## Sm₂PtGe₂ (C2/m, No. 12)
DFT (r2SCAN) results
volume: 22 Å³ per atom

## Cu₁₁Mn₁₃O₃₂ (C2/m, No. 12)
r2SCAN+U results
volume: 10 Å³ per atom

## Li₄Fe₃GaO₈ (R3̄m, No. 166)
r2SCAN+U results
volume: 9 Å³ per atom

## Li3Sc5S8 (R-3m)
DFT (r2SCAN) results
volume: 18 Å³ per atom

## Li₂InAlSe₄ (I4̄, No. 82)
DFT (r2SCAN) results
volume: 25 Å³ per atom

## Li₆Sn₂O₇ (P1̄, No. 2)
DFT (r2SCAN) results
volume: 10 Å³ per atom

## VTeS (C2/m, No. 12), nonmagnetic calculation
r2SCAN+rVV10 results
volume: 20 Å³ per atom

## RbCaH3 (Pm-3m)
DFT (r2SCAN) results
volume: 18 Å³ per atom
lab value: volume = 18.80 Å³/atom (diffraction)

## Co₃PdTe₈ (C2/m, No. 12)
r2SCAN+rVV10 results
volume: 23 Å³ per atom

## Th₃NiSi₂ (Pnma, No. 62)
DFT (r2SCAN) results
volume: 23 Å³ per atom

## MoRu₄Ga₃ (Im3̄m, No. 229)
DFT (r2SCAN) results
volume: 14 Å³ per atom

## Hf₃C₂Sb (P6₃/mmc, No. 194)
DFT (r2SCAN) results
volume: 16 Å³ per atom

## Y₂In (P6₃/mmc, No. 194)
DFT (r2SCAN) results
volume: 28 Å³ per atom
lab value: volume = 28.26 Å³/atom (diffraction)

## Ca₂Ni₅Cu₁₂ (R3̄m, No. 166)
DFT (r2SCAN) results
volume: 13 Å³ per atom

## Ti₅TaN₆ (P6₃/mmc, No. 194)
DFT (r2SCAN) results
volume: 10 Å³ per atom

## PdPt₂Zn₈ (Immm, No. 71)
DFT (r2SCAN) results
volume: 15 Å³ per atom